First-principles data

| Formula | Symmetry | System | Method | Remark | Result | measured |
|---|---|---|---|---|---|---|
| orthorhombic Pt2SiGe | Pmc21 | - | WC | doubtful: it includes the strain energy of another functional's geometry | formation energy from the elements -0.60 eV atom⁻¹ | - |
| 9R-ZnS | - | (11-20) surface, 3.7 Å thin film | DFT-PBE | - | E_surf 0.38 J/m² | - |
| Fe2PtPdNi8 | Pm | - | EAM (force field) | - | atomic volume 11.5 Å³ per atom | - |
| tetragonal In4GaBi5 | I-4m2 | (100) surface, 9.6 Å thin film | DFT-r2SCAN | doubtful: it includes the strain energy of another functional's geometry | E_surf 0.32 J/m² | - |
| Bi2Te3 | - | P(Te) center (6-fold site) in a sheet, site fraction 1/21 | optB86b-vdW | - | vacuum work function 5.52 eV | - |
| hexagonal HfZrVRe3 | P63mc | - | DFT-PBE | - | calculated E_gap 0.00 eV | - |
| NbO2 | - | two-dimensional structure, with +1% equibiaxial strain applied in the sheet plane | DFT-PBEsol | - | vacuum work function 7.52 eV | - |
| MoS2 | - | P(S) center in a sheet, x_P = 12.5% | rSCAN | - | calculated largest energy gap near the Fermi level 1.192 eV; calculated energy separation between the highest filled and lowest empty states 0.000 eV | - |
| monoclinic Mg3Zn5S8 | Pm | V(Zn)× center (site 5 of 5), 32-atom simulation cell | DFT-r2SCAN | - | average outward displacement of the defect's nearest neighbors 0.097 angstrom; largest atomic shift in the host crystal 0.204 angstrom | - |
| rhombohedral Sb2SeTe2 | R3m | two-dimensional structure, 3 layers thick | rev-vdW-DF2 | doubtful | electron affinity 4.40 eV | - |
| rhombohedral LiGaS2 | R3m | Hg(Li) center, site fraction 1/7 | PBE+D3 | doubtful: it includes the strain energy of another functional's geometry | ΔE_sub 2.67 eV | - |
| rhombohedral CdZnSn2O6 | R3 | Sb(Sn) center (site 2 of 2), site fraction 1/8 | PBE+D3 | - | calculated largest energy gap near the Fermi level 0.837 eV; calculated energy separation between the highest filled and lowest empty states 0.000 eV | - |
| Y2BiO2 | I4/mmm | S substituting for O, 25% S | DFT-PBE | - | unit-cell parameter a 4.057 angstrom; c lattice constant 13.76 angstrom; average bond length at the dopant site (4 nearest neighbors) 2.504 angstrom; relative change in volume per atom 10.34 % | - |
| Ta2O5 | Cmmm | N substituting for O (site 2 of 3), 5% N | HSE06@PBE | - | calculated energy separation between the highest filled and lowest empty states 2.161 eV; cell spin magnetic moment 1 μ_B; largest local magnetic moment (spin contribution) 0.244 μ_B | - |
| 1T-CrTe2 | P-3m1 | - | DFT-HSE06 | - | net magnetization 0.89 μ_B/atom | saturation moment per atom 0.7 μB (magnetisation) |
| monoclinic Hg2SSe | Cm | (010) surface, 4.3 Å thin film | PET-OMat-S (machine-learned potential) | - | E_surf 0.07 J/m² | - |
| D03 Mg3La | - | (110) surface, 5.3 Å thin film | DFT-r2SCAN | - | N(E) within ~0.2 eV of E_F 0.776 states/eV per atom | - |
| trigonal MgZn3O4 | P3m1 | (11-20) surface, 8.1 Å thin film | DFT-PBEsol | - | electron affinity 4.19 eV | - |
| Fe2CoNi3 | C2 | (100) surface, 8.1 Å film | DFT-PBE | - | N(E) within ~0.2 eV of E_F 1.030 states/eV per atom; spin polarization near E_F -72.51 %; largest local magnetic moment (spin contribution) 2.831 μ_B | - |
| β-Si3N4 | - | O(N) center (site 2 of 2), site fraction 1/24 | DFT-PBE | - | ΔE_sub 1.13 eV | - |
| monoclinic SnGe4STe4 | Cm | Sb(Te) center (site 2 of 4), site fraction 1/12 | DFT (LDA) | doubtful: it includes the strain energy of another functional's geometry | ΔE_sub 0.54 eV | - |
| Hf2TaNbSe8 | - | two-dimensional structure | DFT-PBEsol | doubtful: it includes the strain energy of another functional's geometry | formation energy from the elements -1.02 eV atom⁻¹ | - |
| NbW4 | Fmmm | - | DFT-PBEsol | - | N(E) within ~0.2 eV of E_F 0.412 states/eV per atom | - |
| Pb2SSe | R-3m | In substituting for Pb, 1 in 14 | DFT-PBEsol | - | unit-cell parameter a 4.236 angstrom; c lattice constant 20.61 angstrom; average bond length at the dopant site (6 nearest neighbors) 2.872 angstrom; relative change in volume per atom -1.240 % | - |